Calculated properties

Zr3Te (zirconium telluride) (P4/mmm) by r2SCAN => average volume per atom 22.5 Å^3/atom
V5Ru2 (C2/m) by PBEsol => average volume per atom 12.9 Å^3/atom
Ag6CuPt7 intermetallic (Amm2) by PBEsol => average volume per atom 15.4 Å^3/atom
Cu4Zn5 intermetallic (I4/mmm) by PBEsol => average volume per atom 12.5 Å^3/atom
ordered Ni4Zn0.5Hg2.5Ge (Amm2) by r2SCAN => average volume per atom 14.2 Å^3/atom
ordered HfTe0.5Se3.5 (Pm) by HSE06 => average volume per atom 25.5 Å^3/atom
BaAu2Sn2 intermetallic (P4/nmm) by PET-OMat-S (machine-learned potential) => average volume per atom 27.2 Å^3/atom [measured: volume 25.76 Å³/atom (273 K, diffraction)]
Pd5Ge (palladium germanide) (C2/m) by PET-MAD-S 1.6 (machine-learned potential) => average volume per atom 14.9 Å^3/atom
MnFe4Co intermetallic (P3m1) by SevenNet-0 (machine-learned potential) => average volume per atom 11.3 Å^3/atom
Zr4Ta2SiC4 (C2/m) by PBEsol => average volume per atom 14.3 Å^3/atom
Y4Po3Te (Pm-3m) by rev-vdW-DF2 => average volume per atom 31.0 Å^3/atom
HfZr5Si3 (hafnium zirconium silicide) (Amm2) by PBEsol => average volume per atom 19.1 Å^3/atom
silver aluminate (AgAlO2) (I-42d) by LDA => average volume per atom 12.1 Å^3/atom [measured: AgAlO2 (P63/mmc): volume 11.09 Å³/atom (diffraction)]
Pd2Ag5 (C2/m) by SOGGA => average volume per atom 15.7 Å^3/atom
MgRu2Al3 intermetallic (P4/mmm) by SevenNet-l3i5 (machine-learned potential) => average volume per atom 15.3 Å^3/atom
Pd5Ag intermetallic (P4/mmm) by r2SCAN => average volume per atom 15.3 Å^3/atom
LaTi2Ga4 (I4/mmm) by PET-OMAD-S (machine-learned potential) => average volume per atom 17.9 Å^3/atom
SbTeSe (C2/m) by PET-OMAD-S (machine-learned potential) => average volume per atom 28.3 Å^3/atom
Co2AgSn4 intermetallic (R-3m) by PET-OMat-S (machine-learned potential) => average volume per atom 20.2 Å^3/atom
Sb2TeSe4 (C2/m) by HSE06+D3(BJ) => average volume per atom 29.0 Å^3/atom
Fe3WB4 (iron tungsten boride) (Pc) by r2SCAN => average volume per atom 8.9 Å^3/atom
PtAgO2 (P2/m) by LDA => average volume per atom 13.0 Å^3/atom
MnAu2Ag6 intermetallic (C2/m) by r2SCAN => average volume per atom 17.2 Å^3/atom
ordered Sn0.5Ge0.5 (P2_1) by r2SCAN => average volume per atom 26.0 Å^3/atom